## BaSc₂HfO₆ (#123)
DFT-PBEsol results
average electron effective mass: 0.58 m₀

## C₁₆H₄Cl₄N₄ (#2), at p = 0.5 GPa
HSE06+D3 results
V/N: 12.6 Å3/atom
measured: C16H4Cl4N4 (P-1) at ambient pressure: volume 12.89 Å³/atom (296 K, diffraction)